Simulation summary

Crystal & Space group & Case & experiment & Functional & Remark & Result \\
\hline
SnTeO5 & Amm2 & - & - & SCAN & doubtful: it includes the strain energy of another functional's geometry & formation energy from the elements -1.17 eV atom⁻¹ \\
GaAlN$_{2}$ & P3m1, #156 & - & - & GLLB-SC & - & m$_{e}$* 0.27 m_0 \\
LuScTa$_{2}$O$_{8}$ & P2, #3 & - & - & SevenNet-l3i5 (machine-learned potential) & without LO-TO splitting & highest Γ-point phonon frequency 797 cm-1 \\
ReMoO$_{6}$ & P4mm, #99 & - & - & PBEsol & - & cell volume per atom 13.5 Å³/atom \\
Sr$_{2}$WO$_{5}$ & Pnma, #62 & +2% biaxial strain in the (001) plane & - & MACE-MPA-0 (machine-learned potential) & - & strain-induced change in total energy 5.523 meV per atom; average in-plane stress (σ$_{xx}$ + σ$_{yy}$)/2 (tensile > 0) 2.921 GPa \\
Pb2CdSe3 & P-3m1 & - & - & RPBE & - & Voigt–Reuss–Hill shear modulus 19.20 GPa; modulus of elasticity (Hill average) 50.33 GPa; elastic stiffness coefficient c$_{11}$ 67.14 GPa; elastic stiffness coefficient c$_{12}$ 33.94 GPa; elastic stiffness coefficient c$_{13}$ 32.41 GPa \\
ScGaN$_{2}$ & P3m1, #156 & - & - & LDA (VWN) & - & calculated E$_{g}$^dir 2.295 eV \\
cadmium metastannate (CdSnO$_{3}$) & R32, #155 & -1.5% biaxial strain in the (0001) plane & unstrained CdSnO3 (Pnma): band gap 3.0 eV (powder) & HSE06 & - & calculated energy band gap 2.13 eV \\
FeCoPt & P3m1, #156 & - & - & PET-OMat-S (machine-learned potential) & - & cell volume per atom 13.1 Å³/atom \\
CuAu-ordered Ga$_{2}$AsSb & - & +0.5% uniaxial strain along [001] & - & PBEsol & - & cell volume per atom 25.6 Å³/atom \\
MoPt & Pm-3m & - & - & PBEsol & doubtful & electronic DOS in a window of about ±0.2 eV centered on the Fermi energy 1.657 states/eV per atom \\
Ag$_{5}$CdSn$_{2}$ & Pmm2, #25 & -1% uniaxial strain along [100] & - & r²SCAN & - & calculated energy band gap 0.00 eV \\
lutetium niobate (LuNbO$_{4}$) & P$\bar{4}$m2, #115 & - & - & PBEsol & doubtful & m$_{e}$* 0.57 m_0 \\
matlockite-type BaFCl & P4/nmm & - & volume 23.25 Å³/atom (diffraction) & r²SCAN & - & cell volume per atom 23.3 Å³/atom \\
Li$_{2}$H$_{2}$PCl & Amm2, #38 & - & - & PBE+D3(BJ) & - & cell volume per atom 13.8 Å³/atom \\
CsCl-type RhIn & Pm$\bar{3}$m, #221 & - & - & r²SCAN & - & electronic DOS in a window of about ±0.2 eV centered on the Fermi energy 0.542 states/eV per atom; average v$_{F}$ 4.192 10⁵ m/s \\
titanium (Ti) & P6/mmm, #191 & - & Ti (P63/mmc): volume 17.64 Å³/atom (diffraction) & MEAM (force field) & - & cell volume per atom 17.7 Å³/atom \\
HfCoNiSi$_{2}$ & I$\bar{4}$m2, #119 & +2.4% biaxial strain in the (001) plane & - & PET-OMat-S (machine-learned potential) & - & strain-induced change in total energy 9.298 meV per atom; average in-plane stress (σ$_{xx}$ + σ$_{yy}$)/2 (tensile > 0) 4.270 GPa \\
VReSe$_{2}$S$_{2}$ & - & 2D slab, -0.5% uniaxial strain in its plane, at right angles to a shortest lattice vector & - & r²SCAN & doubtful & electron affinity (EA) 4.38 eV \\
HfReS$_{2}$Se$_{2}$ & P3m1, #156 & - & - & LDA & - & electronic DOS in a window of about ±0.4 eV centered on the Fermi energy 0.457 states/eV per atom \\
SnPtSe$_{4}$ & - & 2D slab & - & PBE0@PBE & - & electron affinity (EA) 4.24 eV \\
copper(I) iodide (CuI) & P4/nmm, #129 & - & - & optB88-vdW & - & minimum optical phonon frequency ω$_{min}$ at the Γ point (imaginary modes negative) 27.51 cm-1 \\
MoWSe4 & P-6m2 & - & MoWSe4 (alloy, P63/mmc): smallest direct gap 1.6 eV (80 K, reflectance) & rVV10 & - & calculated E$_{g}$^dir 1.179 eV \\
hexagonal cadmium telluride & - & - & CdTe (F-43m): Poisson's ratio 0.4, Debye temperature 162.7 K (single crystal, from elastic constants); CdTe (zincblende, F-43m): longitudinal speed of sound 3.4 km/s (300 K), transverse speed of sound 1.7 km/s (300 K) & PET-OMat-S (machine-learned potential) & - & elastic stiffness coefficient c$_{44}$ 10.92 GPa; ν$_{H}$ 0.325; longitudinal wave velocity of the polycrystalline aggregate 3.001 km/s; shear sound speed (polycrystalline) 1.529 km/s; Debye temperature from elastic constants 153.9 K \\
TiSn$_{3}$O$_{8}$ & Immm, #71 & -4.5% uniaxial strain along [100] & - & r²SCAN & - & strain-induced change in total energy 27.55 meV per atom; uniaxial stress (+ tensile, − compressive) -17.04 GPa \\
VCr3Si4 & R3 & - & - & PBEsol & - & electronic DOS in a window of about ±0.2 eV centered on the Fermi energy 0.909 states/eV per atom \\
4H-SiC & P63mc & - & SiC (3C (zinc blende), F-43m): highest zone-centre phonon 797.5 cm⁻¹ (292 K, FTIR reflectance) & r²SCAN & without LO-TO splitting & highest Γ-point phonon frequency 929 cm-1 \\
Ta$_{3}$VC$_{2}$ & P6$_{3}$/mmc, #194 & - & - & PBEsol & - & formation energy from the elements -0.39 eV atom⁻¹ \\
carbon dioxide (CO$_{2}$) & C222$_{1}$, #20 & - & - & HSE06@PBE & - & calculated E$_{g}$^dir 9.285 eV \\
zinc-blende cadmium selenide & F$\bar{4}$3m, #216 & -0.75% biaxial strain in the (111) plane & unstrained CdSe (zinc blende, F-43m): band gap 1.71 eV & PBE+D4 & - & calculated E$_{g}$^dir 0.545 eV \\
ZrSnTe4 & P-4m2 & - & - & PBEsol & - & mass density 6.499 g/cm³; avg. NN distance r$_{NN}$ 2.933 Å; lattice parameter a 4.947 Å; c lattice constant 7.520 Å; avg. NN distance at the Te site (2 neighbors) 2.933 Å \\
ZrSnSe$_{3}$Te & - & 2D slab, on the lattice of ZrTiSe3Te & - & PBEsol & - & electronic DOS in a window of about ±0.2 eV centered on the Fermi energy 0.201 states/eV per atom \\